Relaxed structures from a DFT study of Sc on Ca's site in CaF2 (Fm-3m)

They can include metastable forms and reference structures, such as a clean host or a free molecule. Learned potentials proposed many of the starting structures, and made any amorphous part.

A periodic cell (19 Ca, 40 F and 1 Sc atoms, charge +1), relaxed in DD-RSH-CAM with forces of up to 0.14 eV/Å left:
60
Lattice="-2.7192 5.4383 8.1575 8.1575 5.4383 2.7192 -8.1575 5.4383 -2.7192" pbc="T T T"
F -6.909 6.685 -1.476
F -4.124 4.072 -1.347
F -4.123 6.807 -1.346
Ca -2.722 2.725 0.009
Ca -5.431 5.438 0.012
Ca 0.002 5.44 0.003
Ca -2.721 8.153 0.009
F -1.242 9.632 1.248
F 1.247 9.628 1.247
F -6.794 6.804 1.312
F -4.07 4.082 1.378
F -1.355 4.057 1.381
F 1.382 4.053 1.356
F -4.071 6.795 1.378
F -1.355 6.824 1.381
F 1.383 6.822 1.356
F -4.033 9.512 1.364
Ca 0.009 2.73 2.724
Ca 2.749 5.439 2.719
Ca 0.009 8.148 2.723
Ca -5.437 8.158 2.721
Ca -2.728 10.877 2.722
Ca -2.717 5.44 2.751
F 6.916 6.691 3.97
F -1.371 9.511 4.034
F 1.363 9.513 4.034
F -1.372 12.244 4.035
F -1.347 4.07 4.125
F 1.38 4.083 4.074
F -4.082 6.804 4.125
F -1.346 6.808 4.124
F 1.38 6.796 4.074
F 4.125 6.804 4.083
F -6.843 9.513 4.076
F -4.095 9.522 4.086
F -4.095 12.234 4.086
F -9.629 9.632 4.196
Ca 0.008 5.439 5.431
Ca -2.728 8.162 5.435
Ca 2.72 8.158 5.439
Ca -5.466 10.876 5.438
Ca 0.002 10.878 5.412
Ca -2.727 13.593 5.437
F 1.314 6.803 6.795
F -4.099 9.493 6.804
F -1.364 9.495 6.775
F 1.355 9.521 6.78
F 4.075 9.512 6.843
F 1.355 12.233 6.78
F -4.1 12.258 6.803
F -1.364 12.262 6.776
F -3.965 6.687 6.916
F -1.473 6.691 6.912
Ca 0.005 8.168 8.148
Ca 0.005 13.587 8.148
Sc -2.722 5.439 8.154
Ca 2.716 10.878 8.152
F 1.405 9.509 9.505
F 1.405 12.246 9.505
F 4.192 9.624 9.631

A periodic cell (19 Ca, 40 F and 1 Sc atoms, net moment 1 μB), relaxed in DD-RSH-CAM:
60
Lattice="-2.7192 5.4383 8.1575 8.1575 5.4383 2.7192 -8.1575 5.4383 -2.7192" pbc="T T T"
F -4.091 4.082 -1.363
F -6.825 6.791 -1.387
F -4.089 6.804 -1.364
Ca -2.712 2.72 -0.001
Ca -5.448 5.443 -0.013
Ca -2.71 8.166 0
F -6.8 6.802 1.349
F -1.335 9.534 1.333
F 1.331 9.535 1.33
F -4.081 4.082 1.36
F -1.361 4.083 1.361
F 1.363 4.083 1.358
F -4.081 6.805 1.358
F -1.361 6.803 1.362
F 1.362 6.804 1.358
F -4.069 9.523 1.358
Ca 0 2.719 2.708
Ca -2.723 5.444 2.715
Ca 2.716 5.443 2.719
Ca -5.439 8.162 2.718
Ca -0.001 8.169 2.707
Ca -2.707 10.882 2.71
F 6.825 6.791 4.05
F -1.362 4.082 4.084
F 1.36 4.081 4.078
F -4.079 6.801 4.085
F -1.36 6.805 4.085
F 1.36 6.805 4.077
F 4.09 6.802 4.077
F -9.545 9.535 4.102
F -6.81 9.524 4.077
F -4.082 9.52 4.076
F -1.362 9.52 4.071
F 1.358 9.522 4.067
F -4.083 12.244 4.077
F -1.361 12.243 4.069
Ca -0.015 5.442 5.442
Ca -2.723 8.156 5.446
Ca 2.718 8.162 5.436
Ca -5.437 10.881 5.435
Ca 0.001 10.882 5.438
Ca -2.721 13.606 5.448
F -4.055 6.792 6.821
F -1.389 6.791 6.823
F 1.345 6.801 6.796
F -4.085 9.521 6.796
F -1.362 9.52 6.792
F 1.36 9.52 6.794
F 4.077 9.522 6.806
F -4.085 12.242 6.796
F -1.361 12.241 6.791
F 1.359 12.243 6.795
Sc -2.721 5.443 8.155
Ca -0.011 8.159 8.155
Ca -2.72 10.882 8.155
Ca 2.726 10.884 8.168
Ca -0.012 13.604 8.154
F 1.369 9.521 9.516
F 4.104 9.534 9.54
F 1.366 12.242 9.517

A periodic cell (19 Ca, 40 F and 1 Sc atoms, charge -1, net moment 2 μB), relaxed in DD-RSH-CAM with forces of up to 0.12 eV/Å left:
60
Lattice="-2.7192 5.4383 8.1575 8.1575 5.4383 2.7192 -8.1575 5.4383 -2.7192" pbc="T T T"
F -6.799 6.782 -1.376
Ca -2.707 2.624 -0.001
Ca -5.441 5.439 -0.027
Ca -0.007 5.439 0.012
Ca -2.707 8.254 -0.002
F -4.078 4.084 1.346
F -4.078 6.794 1.346
F 1.358 9.534 1.343
F -1.364 4.091 1.358
F 1.353 4.083 1.37
F -6.785 6.796 1.366
F -1.364 6.787 1.358
F 1.353 6.796 1.37
F -1.287 9.434 1.439
F -4.138 9.46 1.424
Ca -2.695 10.878 2.617
Ca 0.034 2.733 2.727
Ca -2.729 5.439 2.704
Ca 2.802 5.439 2.724
Sc 7.961 5.439 2.716
Ca -5.445 8.141 2.743
Ca 0.035 8.145 2.727
F -1.352 4.079 4.072
F 1.357 4.085 4.093
F -4.079 6.796 4.059
F -1.352 6.799 4.072
F 1.357 6.793 4.093
F 4.019 6.857 4.143
F -9.525 9.537 4.086
F -6.801 9.521 4.085
F -4.066 9.52 4.086
F -1.341 9.522 4.093
F 1.372 9.521 4.085
F -4.066 12.235 4.086
F -1.341 12.233 4.093
F 6.871 6.882 4.158
Ca -2.694 8.171 5.422
Ca -5.423 10.877 5.445
Ca 0.005 10.877 5.446
Ca -2.695 13.583 5.422
Ca -0.017 5.439 5.454
Ca 2.712 8.175 5.462
F -4.011 6.883 6.713
F -1.367 6.78 6.805
F 1.357 6.796 6.804
F -6.79 9.525 6.793
F -4.075 9.531 6.804
F -1.359 9.519 6.802
F 1.356 9.521 6.798
F 4.079 9.521 6.778
F -6.79 12.23 6.793
F -4.075 12.223 6.804
F -1.359 12.236 6.802
F 1.356 12.234 6.798
Ca -0.035 8.126 8.15
Ca -0.036 13.629 8.15
Ca 2.731 10.877 8.263
F 4.146 9.434 9.432
F 1.29 9.455 9.459
F 1.29 12.3 9.459

A periodic cell (19 Ca, 40 F and 1 Sc atoms, charge -2, net moment 1 μB), relaxed in DD-RSH-CAM:
60
Lattice="-2.7192 5.4383 8.1575 8.1575 5.4383 2.7192 -8.1575 5.4383 -2.7192" pbc="T T T"
Sc -8.067 5.401 -2.647
F -6.83 6.969 -1.366
F -4.089 6.839 -1.35
Ca -5.506 5.305 -0.059
Ca -2.792 2.735 -0.008
Ca -2.755 8.207 0.024
F -1.358 4.096 1.315
F 1.273 6.701 1.306
F 1.355 4.139 1.367
F 4.064 4.108 1.399
F -3.993 4.18 1.441
F -1.39 6.821 1.35
F -6.83 6.858 1.37
F -4.103 6.867 1.377
F -1.543 9.542 1.382
F -4.185 9.577 1.373
F 2.597 8.325 2.637
Ca -0.008 2.753 2.694
Ca -2.711 5.523 2.715
Ca 2.687 5.577 2.726
Ca -5.492 8.2 2.708
Ca 0.163 8.275 2.667
Ca -2.706 10.897 2.73
F -9.616 9.623 3.924
F -1.389 4.127 4.01
F 1.303 4.117 4.074
F -4.092 6.849 4.072
F -1.386 6.85 4.092
F 4.139 6.794 4.138
F 6.824 6.798 4.054
F -6.834 9.566 4.066
F -4.106 9.559 4.071
F -1.391 9.575 4.121
F -4.099 12.296 4.067
F -1.396 12.303 4.088
F 1.294 6.766 4.167
F 1.281 9.638 4.279
Ca 2.707 8.219 5.327
Ca -5.455 10.952 5.402
Ca -2.753 13.661 5.445
Ca -0.044 5.479 5.464
Ca -2.723 8.195 5.451
Ca -0.03 10.97 5.486
F -6.614 9.602 6.737
F -1.397 6.847 6.807
F -4.095 6.875 6.772
F 1.353 6.871 6.798
F -4.028 9.587 6.76
F -1.35 9.568 6.816
F 4.062 9.567 6.809
F -4.115 12.298 6.776
F -1.391 12.308 6.796
F 1.352 12.287 6.807
F 1.358 9.566 6.874
Ca -2.755 10.915 8.139
Ca -0.01 8.191 8.189
Ca 2.724 10.913 8.17
Ca -0.078 13.71 8.369
F 4.071 9.596 9.537
F 1.406 12.194 9.478

A periodic cell (19 Ca, 40 F and 1 Sc atoms, charge -3, net moment 2 μB), relaxed in DD-RSH-CAM with forces of up to 0.11 eV/Å left:
60
Lattice="-2.7192 5.4383 8.1575 8.1575 5.4383 2.7192 -8.1575 5.4383 -2.7192" pbc="T T T"
F -6.798 7.04 -1.347
Ca -5.559 5.301 -0.102
Ca -2.803 2.727 -0.009
Ca -2.753 8.199 0.006
Sc 0.235 10.71 0.27
F -1.355 4.106 1.298
F 1.276 6.692 1.325
F -1.399 6.81 1.341
F 1.345 4.148 1.363
F 4.045 4.102 1.408
F -3.985 4.17 1.45
F -6.824 6.881 1.398
F -4.092 6.879 1.375
F -1.614 9.518 1.367
F -4.215 9.581 1.37
F 2.59 8.344 2.643
Ca -0.022 2.727 2.69
Ca -2.711 5.524 2.703
Ca 2.667 5.569 2.727
Ca -5.483 8.197 2.702
Ca 0.163 8.318 2.656
Ca -2.668 10.904 2.723
F -9.58 9.567 3.856
F -1.404 4.124 3.975
F 6.757 6.854 4.038
F -6.783 9.565 4.029
F 1.281 4.116 4.066
F -4.09 6.843 4.052
F -1.399 6.837 4.092
F 4.118 6.782 4.147
F -4.092 9.563 4.061
F -4.09 12.291 4.071
F -1.414 12.318 4.109
F 1.293 6.762 4.175
F -1.411 9.566 4.152
F 1.303 9.613 4.343
Ca 2.719 8.213 5.328
Ca -5.468 10.938 5.402
Ca -0.052 5.487 5.487
Ca -2.73 8.189 5.456
Ca -0.022 10.968 5.469
Ca -2.764 13.669 5.462
F -4.169 6.946 6.716
F -6.558 9.568 6.745
F -3.988 9.622 6.747
F -1.399 6.882 6.783
F 1.385 6.887 6.784
F -1.332 9.574 6.822
F 4.058 9.566 6.81
F -6.773 12.29 6.805
F -4.112 12.295 6.764
F -1.39 12.279 6.787
F 1.361 12.28 6.8
F 1.364 9.567 6.906
Ca -2.741 10.927 8.143
Ca -0.009 8.17 8.177
Ca 2.718 10.928 8.179
Ca -0.093 13.743 8.357
F 4.033 9.593 9.519
F 1.375 12.174 9.49

A periodic cell (19 Ca, 40 F and 1 Sc atoms, charge -3), relaxed in DD-RSH-CAM:
60
Lattice="-2.7192 5.4383 8.1575 8.1575 5.4383 2.7192 -8.1575 5.4383 -2.7192" pbc="T T T"
F -6.831 6.906 -1.344
F -4.007 6.929 -1.318
Ca -5.418 5.322 -0.137
Ca -2.673 2.725 0.008
Ca -0.003 5.354 0.013
Ca -2.689 8.241 0.196
F 1.327 6.676 1.211
F -1.193 1.48 1.26
F -3.984 4.151 1.338
F -1.306 6.701 1.255
F -4.165 6.771 1.323
F -4.236 9.646 1.295
F -1.376 4.109 1.407
F 1.3 4.067 1.443
F 3.888 4.281 1.376
F -6.814 6.959 1.383
F 2.389 8.507 2.41
F -2.499 8.413 2.58
Ca -2.7 5.566 2.704
Ca 2.667 5.618 2.73
Ca -5.38 8.22 2.707
Ca 0.012 8.221 2.693
Ca -2.621 10.741 2.671
Ca -0.002 2.785 2.772
F -6.775 9.508 4.024
F -4.14 12.334 3.989
F -1.415 12.255 3.993
F -1.322 4.069 4.075
F 1.317 4.192 4.124
F -4.092 6.828 4.121
F 4.17 6.831 4.093
F 1.31 6.851 4.144
F -1.287 6.753 4.151
F -4.136 9.644 4.159
F 1.334 9.753 4.206
F -1.271 9.637 4.329
Ca -2.702 8.18 5.26
Ca 2.732 8.267 5.309
Ca -5.482 11.03 5.361
Ca -2.819 13.654 5.373
Ca 0.047 11.076 5.49
Ca -0.099 5.446 5.595
F -2.31 4.839 6.278
F 4.126 9.617 6.641
F -1.177 12.71 6.647
F -3.875 11.953 6.661
F 1.332 6.892 6.769
F 1.465 9.538 6.815
F -6.433 9.623 6.779
F 1.464 12.258 6.836
F -4.028 6.654 6.858
F -1.413 7.154 6.892
F -3.823 9.273 6.872
F -1.12 9.848 6.973
Sc -2.512 5.708 8.166
Ca 0.084 8.28 8.211
Ca 2.756 10.839 8.19
Ca 0.076 13.706 8.345
F 3.505 8.942 9.082
F 1.486 12.281 9.515

A periodic cell (19 Ca, 40 F and 1 Sc atoms, charge -3), relaxed in DD-RSH-CAM:
60
Lattice="-2.7192 5.4383 8.1575 8.1575 5.4383 2.7192 -8.1575 5.4383 -2.7192" pbc="T T T"
F -6.78 6.929 -1.318
F -3.993 6.898 -1.325
Ca -5.445 5.331 -0.112
Ca -2.679 2.72 -0.007
Ca -0.013 5.355 0.016
Sc 0.142 0.216 0.071
Ca -2.737 8.3 0.172
F -1.343 6.721 1.193
F 1.322 6.68 1.204
F -1.175 1.513 1.254
F -3.975 4.167 1.326
F -4.191 6.799 1.323
F -4.277 9.666 1.334
F -1.377 4.124 1.405
F 1.304 4.08 1.442
F 3.907 4.24 1.428
F -6.837 6.981 1.419
F 2.417 8.484 2.438
F -2.468 8.46 2.531
Ca -2.712 5.59 2.673
Ca 2.666 5.631 2.732
Ca -5.4 8.226 2.727
Ca 0.007 8.249 2.691
Ca -2.631 10.754 2.67
Ca 0.002 2.795 2.773
F -6.848 9.52 4.039
F -4.14 12.334 3.955
F -1.419 12.258 3.993
F -1.333 4.089 4.062
F 1.294 4.216 4.123
F -4.09 6.838 4.094
F -1.313 6.759 4.122
F 4.174 6.844 4.086
F 1.295 6.856 4.155
F -4.155 9.625 4.166
F 1.361 9.766 4.243
F -1.264 9.624 4.333
Ca -2.711 8.175 5.304
Ca 2.736 8.278 5.312
Ca -2.796 13.635 5.35
Ca -5.462 11.039 5.364
Ca -0.093 5.48 5.547
Ca 0.042 11.072 5.502
F -2.148 4.686 6.426
F 4.134 9.634 6.639
F -3.785 11.905 6.575
F -1.138 12.738 6.642
F -4.006 6.669 6.786
F 1.333 6.871 6.782
F 1.453 9.536 6.843
F -6.461 9.613 6.752
F -1.375 7.132 6.851
F -3.846 9.277 6.894
F 1.466 12.26 6.86
F -1.144 9.834 6.965
Ca 0.07 8.263 8.22
Ca 2.765 10.824 8.205
Ca 0.075 13.673 8.359
F 3.497 8.88 9.026
F 1.479 12.259 9.512

A periodic cell (19 Ca, 40 F and 1 Sc atoms, charge -2, net moment 3 μB), relaxed in DD-RSH-CAM with forces of up to 0.11 eV/Å left:
60
Lattice="-2.7192 5.4383 8.1575 8.1575 5.4383 2.7192 -8.1575 5.4383 -2.7192" pbc="T T T"
F -4.074 6.847 -1.356
F -6.797 6.955 -1.334
Ca -5.514 5.36 -0.06
Ca -2.749 2.736 -0.019
Ca -2.739 8.202 0.009
Sc 0.206 10.701 0.233
F -1.37 4.101 1.326
F 1.27 6.665 1.32
F 1.344 4.103 1.364
F 4.06 4.114 1.404
F -4.033 4.154 1.412
F -4.117 6.848 1.352
F -1.401 6.818 1.353
F -6.827 6.866 1.389
F -1.534 9.528 1.385
F -4.167 9.575 1.375
F 2.378 8.542 2.417
Ca -0.023 2.732 2.703
Ca -2.723 5.508 2.71
Ca 2.677 5.527 2.723
Ca -5.479 8.199 2.717
Ca 0.106 8.282 2.674
Ca -2.701 10.917 2.718
F -9.529 9.548 3.934
F -1.393 4.134 4.019
F -6.799 9.576 4.05
F 1.305 4.122 4.07
F -4.088 6.844 4.057
F 1.318 6.803 4.137
F 4.085 6.831 4.103
F 6.794 6.816 4.053
F -1.365 6.854 4.075
F -4.089 9.563 4.068
F -1.392 9.573 4.119
F -4.086 12.3 4.062
F -1.4 12.307 4.098
F 1.29 9.63 4.316
Ca 2.704 8.228 5.388
Ca -5.44 10.945 5.4
Ca -0.036 5.489 5.466
Ca -2.716 8.177 5.454
Ca -0.034 10.967 5.49
Ca -2.748 13.669 5.464
F -4.13 6.904 6.749
F -6.583 9.597 6.741
F -1.39 6.833 6.816
F 1.365 6.873 6.789
F -4.009 9.583 6.764
F -1.343 9.554 6.816
F 4.064 9.572 6.814
F -4.106 12.29 6.773
F -1.394 12.284 6.804
F 1.338 12.306 6.833
F 1.361 9.574 6.898
Ca -2.754 10.905 8.14
Ca -0.013 8.174 8.178
Ca 2.728 10.93 8.193
Ca -0.075 13.717 8.303
F 4.07 9.59 9.547
F 1.36 12.22 9.507

A periodic cell (19 Ca, 40 F and 1 Sc atoms, charge -2, net moment 1 μB), relaxed in DD-RSH-CAM with forces of up to 0.12 eV/Å left:
60
Lattice="-2.7192 5.4383 8.1575 8.1575 5.4383 2.7192 -8.1575 5.4383 -2.7192" pbc="T T T"
F -4.088 6.838 -1.353
F -6.817 6.979 -1.378
Ca -5.513 5.305 -0.059
Ca -2.817 2.751 -0.006
Ca -2.764 8.199 0.018
Sc 0.041 10.844 0.113
F -1.362 4.109 1.312
F 1.271 6.702 1.305
F -1.545 9.587 1.327
F 1.35 4.141 1.362
F 4.062 4.109 1.4
F -1.39 6.842 1.359
F -6.829 6.856 1.362
F -4.102 6.864 1.38
F -4.181 9.573 1.375
F -4 4.184 1.452
F 2.595 8.334 2.63
Ca -0.009 2.752 2.69
Ca -2.709 5.525 2.719
Ca 2.683 5.573 2.723
Ca -5.488 8.195 2.71
Ca 0.178 8.28 2.671
Ca -2.712 10.903 2.732
F -9.55 9.567 3.916
F -1.391 4.126 4.001
F 1.306 4.113 4.069
F -4.089 6.847 4.086
F -1.387 6.846 4.106
F 4.12 6.793 4.138
F 6.776 6.831 4.052
F -6.807 9.578 4.057
F -4.094 9.556 4.072
F -1.386 9.571 4.1
F -4.094 12.298 4.073
F -1.391 12.298 4.087
F 1.295 6.767 4.163
F 1.282 9.637 4.28
Ca 2.707 8.216 5.337
Ca -5.444 10.948 5.403
Ca -0.042 5.472 5.458
Ca -2.719 8.186 5.457
Ca -0.026 10.966 5.486
Ca -2.742 13.664 5.451
F -6.615 9.611 6.731
F -1.39 6.826 6.838
F -4.108 6.873 6.791
F 1.356 6.871 6.799
F -4.024 9.58 6.765
F -1.35 9.552 6.807
F 4.067 9.569 6.822
F -4.112 12.297 6.782
F -1.397 12.283 6.793
F 1.35 12.292 6.8
F 1.364 9.564 6.87
Ca -2.753 10.913 8.141
Ca -0.004 8.2 8.185
Ca 2.717 10.917 8.164
Ca -0.076 13.706 8.353
F 4.053 9.593 9.545
F 1.405 12.193 9.479

A periodic cell (20 Ca and 40 F atoms), relaxed in DD-RSH-CAM with forces of up to 0.12 eV/Å left:
60
Lattice="-2.7192 5.4383 8.1575 8.1575 5.4383 2.7192 -8.1575 5.4383 -2.7192" pbc="T T T"
F -4.067 4.032 -1.326
F -6.788 6.75 -1.331
F -4.065 6.751 -1.333
Ca -2.709 2.675 0.03
Ca -5.423 5.393 0.025
Ca 0.014 5.39 0.034
Ca -2.708 8.111 0.03
Ca 0.007 10.828 0.031
F -4.062 4.038 1.396
F -1.346 4.024 1.39
F 1.378 4.034 1.393
F 4.095 4.034 1.385
F -6.786 6.749 1.393
F -1.346 6.743 1.387
F 4.094 6.749 1.391
F -4.065 6.754 1.39
F 1.377 6.753 1.391
F -4.072 9.475 1.385
F -1.354 9.461 1.395
F 1.374 9.467 1.39
Ca 0.015 2.675 2.748
Ca -2.704 5.394 2.749
Ca -5.421 8.114 2.75
Ca 0.016 8.108 2.747
Ca 2.735 5.395 2.752
Ca -2.714 10.831 2.752
F -1.348 4.036 4.108
F 1.369 4.03 4.11
F -4.065 6.749 4.105
F 1.373 6.749 4.112
F 6.809 6.744 4.109
F -1.349 6.757 4.11
F 4.096 6.756 4.109
F -9.499 9.472 4.105
F -6.784 9.473 4.109
F -4.064 9.468 4.107
F -1.34 9.476 4.112
F 1.381 9.469 4.108
F -4.066 12.191 4.112
F -1.345 12.197 4.108
Ca 0.015 5.395 5.467
Ca -2.71 8.117 5.465
Ca 2.736 8.105 5.467
Ca -5.422 10.829 5.468
Ca 0.008 10.83 5.469
Ca -2.71 13.551 5.47
F -1.35 6.748 6.829
F -4.063 6.757 6.829
F 1.372 6.756 6.83
F -4.067 9.474 6.83
F -1.346 9.467 6.833
F 1.374 9.473 6.827
F 4.087 9.471 6.83
F -4.065 12.193 6.829
F -1.347 12.193 6.829
F 1.371 12.19 6.826
Ca 0.012 8.11 8.191
Ca 2.735 10.836 8.191
Ca 0.017 13.55 8.193
F 4.096 9.473 9.556

A periodic cell (19 Ca, 40 F and 1 Sc atoms, charge -3), relaxed in HSE06:
60
Lattice="-2.7192 5.4383 8.1575 8.1575 5.4383 2.7192 -8.1575 5.4383 -2.7192" pbc="T T T"
F -6.783 6.917 -1.322
F -3.992 6.903 -1.33
Ca -5.456 5.332 -0.119
Ca -2.685 2.717 -0.005
Ca -0.015 5.354 0.005
Sc 0.144 0.174 0.116
Ca -2.748 8.322 0.177
F -1.355 6.724 1.152
F 1.299 6.695 1.207
F -1.198 1.478 1.283
F -3.966 4.178 1.326
F -4.209 6.812 1.326
F -4.286 9.682 1.346
F -1.368 4.113 1.403
F 1.315 4.087 1.438
F 3.911 4.24 1.433
F -6.841 6.983 1.413
F 2.454 8.442 2.481
F -2.447 8.465 2.512
Ca -2.612 10.767 2.645
Ca -2.711 5.605 2.661
Ca 2.66 5.645 2.734
Ca -5.413 8.232 2.729
Ca 0.007 8.279 2.665
Ca 0.001 2.802 2.773
F -4.132 12.33 3.94
F -1.41 12.262 3.998
F -1.344 4.096 4.062
F 1.29 4.217 4.127
F -1.316 6.76 4.115
F 4.179 6.847 4.081
F -4.086 6.851 4.108
F -6.886 9.527 4.054
F 1.286 6.858 4.167
F -4.156 9.624 4.165
F 1.357 9.77 4.236
F -1.256 9.636 4.317
Ca -2.689 8.188 5.309
Ca 2.74 8.277 5.303
Ca -2.787 13.628 5.342
Ca -5.456 11.038 5.361
Ca -0.099 5.486 5.544
Ca 0.041 11.078 5.505
F -2.098 4.628 6.482
F -3.771 11.895 6.548
F 4.133 9.643 6.64
F -6.478 9.621 6.744
F -1.151 12.718 6.662
F -3.984 6.633 6.8
F 1.338 6.875 6.785
F -1.354 7.101 6.849
F 1.446 9.537 6.84
F -3.863 9.267 6.885
F -1.165 9.802 6.939
F 1.465 12.269 6.857
Ca 0.074 8.263 8.218
Ca 2.769 10.83 8.199
Ca 0.031 13.708 8.365
F 3.529 8.899 9.054
F 1.479 12.264 9.495
